WC gives a nanosheet of LuNbSe6 (space group Pm, monoclinic) (1 layer thick) (remark: doubtful: it includes the strain energy of another functional's geometry) an enthalpy of formation of -0.86 eV atom⁻¹.
PET-OMat-S (machine-learned potential) predicts that the (11-20) surface of HfZrVN3 (space group P3m1) (7.9 Å film) has a surface energy γ of 2.23 J/m^2.
SevenNet-l3i5 (machine-learned potential) predicts that the (0 1 0) surface plane of WMoSi4 (space group Cmmm, orthorhombic) (11.7-Å-thick slab) has a surface energy γ of 1.74 J/m^2.
In the lab, NbC (Fm-3m) shows a volume of 11.16 Å³/atom (diffraction). DFT (r2SCAN) predicts that rock-salt niobium carbide has a V/N of 11.3 Å³ per atom.
DFT (r2SCAN) predicts that SrMg3 (space group P63/mmc, hexagonal) has a mixing energy relative to Sr and Mg in the P63/mmc structure of -5.905 meV/atom.
PET-OMat-S (machine-learned potential) gives Hf3ZrN4 (space group R-3m, rhombohedral) a G_Hill of 134.6 GPa, a VRH Young's modulus of 342.0 GPa, a C11 of 419.7 GPa, a C12 of 150.1 GPa, a C13 of 177.5 GPa and a C33 of 382.2 GPa.
DFT (PBEsol) predicts that a nanosheet of NbSSe (space group P-3m1, trigonal) (1 layer thick) (remark: doubtful: it includes the strain energy of another functional's geometry) has an enthalpy of formation of -0.98 eV atom⁻¹.
DFT (r2SCAN) predicts that a Ta substitutional on Zr (Ta(Zr)) (6-fold site) in Zr2SSe2Te (space group P3m1, trigonal) (1 in every 8 substituted) (remark: doubtful) has a net μ_spin per cell of 1.09 μ_B.